revTPSS run on rock-salt CrN [Fm-3m] finished: volume = 9 Å³/atom; vs experimental value: volume = 8.92 Å³/atom (diffraction)
r2SCAN+D4 run on Cs2ZnGe3S8 [P2_1/c] (remark: it relaxed far from the starting structure) finished: volume = 28 Å³/atom; vs experimental value: volume = 27.55 Å³/atom (293 K, diffraction)